DFT results

BaAuSbSe₃(010) surface (P2₁/m), 8.1-Å-thick slab; DFT (r2SCAN); VBM depth below vacuum 5.09 eV
B2 FeAl; BLYP; DOS within ~0.4 eV of E_F 1.394 states/eV per atom; largest atomic spin magnetic moment 0.000 Bohr magnetons [expt.: ordered moment = 0 μB (for Fe)]
CuZnTe₂ (P3m1); DFT (r2SCAN); unit cell dimension a 4.176 Å; length of lattice vector c 7.057 Å; mass per unit volume 5.984 g cm⁻³; mean nearest-neighbour distance 2.575 Å; minimum distance between any two atoms 2.559 Å
Ti₅MoRu₄ (P4/mmm); MACE-MPA-0 (machine-learned potential); incompressibility 209 GPa
Mg2TeO5 (C2/c); hybrid DFT (HSE06); unit cell dimension a 10.37 Å; unit cell dimension b 5.150 Å; length of lattice vector c 7.162 Å
Si₃C (Cmcm), neutral O interstitial (Oᵢ), supercell size: 32 atoms; DFT-PBEsol; DOS within ~0.4 eV of E_F 0.178 states/eV per atom
BaLaZn₂Si₂ (P3̄m1), substitutional Ga on the Zn site (GaZn), 1 of 8 replaced; WC (remark: doubtful: it includes the strain energy of another functional's geometry); energy of substitution -0.48 eV
RaPo3 (P4/mbm), Sb substituting for Po (6-fold site), 1 in 24; N12; calculated max. energy gap near E_F 0.314 eV; calculated energy gap between occupied and unoccupied states 0.000 eV